First-principles data

When CaMoO₄ [I4₁/amd] is calculated with HSE, the V/N is 15 Å^3/atom. In experiments on CaMoO4 (I41/a), the volume is 12.98 Å³/atom (diffraction).
We ran GGA-PBEsol on a neutral vacant silver site (site 4 of 4) in Ag₄Al₇ [P1] (33-atom simulation cell, Al-rich chemical potentials) and found that its formation energy E_f is 0.6 eV.
When neutral interstitial hydrogen in FeO₈RuSr₄ [Cmmm] (calculated in a cell of 28 atoms) is calculated with DFT-LDA, the average DOS within approximately ±0.4 eV of the Fermi level is 0.362 states/eV per atom, the spin polarization around the Fermi energy is -25.62 %, the net spin magnetisation per cell is 13.62 Bohr magnetons and the maximum spin magnetic moment on a single atom is 3.634 Bohr magnetons.
We ran r2SCAN+rVV10 on a neutral vacant carbon site in C₂N₃Zr₅ [I4/mmm] (50 atoms per supercell, pure elements as reference) and found that its formation energy E_f is 1.6 eV.
We ran DD-r2SCANH on Mg4BiSbP2O12 [Amm2] and found that its calculated band gap Eg is 6.0 eV.
We ran PET-MAD-S 1.6 (machine-learned potential) on Cs2CdGeTe4 [I-42m] and found that its elastic tensor component C44 is 6.81 GPa, its VRH Poisson's ratio is 0.284, its polycrystalline longitudinal elastic wave velocity vl is 2.377 km s⁻¹, its shear sound speed (polycrystalline) is 1.306 km s⁻¹ and its elastic Debye temperature θD is 127.7 K.
When a manganese-for-cobalt substitution (site 1 of 3) in B₃Co₇ [P6₃mc] (sublattice concentration 1/28) is calculated with BEEF-vdW, the average DOS within approximately ±0.4 eV of the Fermi level is 0.974 states/eV per atom, the spin polarization around the Fermi energy is -54.09 %, the net spin magnetisation per cell is 30.65 Bohr magnetons and the maximum spin magnetic moment on a single atom is 2.410 Bohr magnetons.
When Cd4ZnS5 [I-4] is calculated with PET-OMat-S (machine-learned potential), the elastic tensor component C44 is 29.11 GPa, the VRH Poisson's ratio is 0.337, the polycrystalline longitudinal elastic wave velocity vl is 4.289 km s⁻¹, the shear sound speed (polycrystalline) is 2.128 km s⁻¹ and the elastic Debye temperature θD is 243.8 K.